Calculated properties

Crystal; Symmetry; System; Theory; Remark; Result; lab value
RuMnP2(0 0 1) surface; P2_1/m, #11; t_film = 12.0 Å; DFT-PBE; doubtful: it includes the strain energy of another functional's geometry; surface energy per unit area 2.07 J/m^2; -
GeSi5(0 1 0) surface; Imm2, #44; H-capped slab of thickness 11.7 Å; DFT (LDA); -; electron affinity 3.77 eV; -
Ga3Se2S; Cm; sheet, 1 layer; PBE+D3(BJ); -; calculated minimum vertical band gap 2.276 eV; -
ordered ZnS0.5Te0.5(11-20) surface; R3m, #160; t_film = 6.1 Å; DFT-PBE; -; electron affinity 3.68 eV; -
rosiaite-type calcium metaantimonate; -; N_{O} center, x_N = 16.7%; WC; doubtful; calculated largest eigenvalue gap in the neighborhood of the Fermi level 1.418 eV; undoped CaSb2O6 (layered structure, P-31m): band gap 3.6 eV
In2Cu; C2/m, #12; -; DFT-PBEsol; -; E_form 0.10 eV atom⁻¹; -
4H-stannic sulfide; -; 2D sheet, layer number N = 1; HSE06@PBE; -; calculated bandgap energy 2.39 eV; bulk SnS2 (4-layer polytype, P63mc): band gap 2.22 eV (optical absorption)
Ge5SSe2Te2(0 1 0) surface; Cm, #8; t_film = 4.0 Å; DFT-HSE06; -; electron affinity 3.83 eV; -
In2Sc2YN5(0 1 0) surface; Immm, #71; t_film = 7.0 Å; DFT-PBE; -; electron affinity 3.15 eV; -
rock-salt ZrC; Fm-3m; (001) surface, 9.4 Å film; DFT-PBE; -; surface energy per unit area 1.62 J/m^2; ZrC (Fm-3m): mean surface energy 0.9 J/m²
titanium diphosphate; Pa-3, #205; -; DFT-PBEsol; -; length of lattice vector a 8.163 angstrom; a = 7.82 Å (K6_1 type)
Ga2NAs; P3m1; (11-20) surface, 7.1 Å film; DFT-r2SCAN; doubtful: it includes the strain energy of another functional's geometry; surface energy per unit area 0.11 J/m^2; -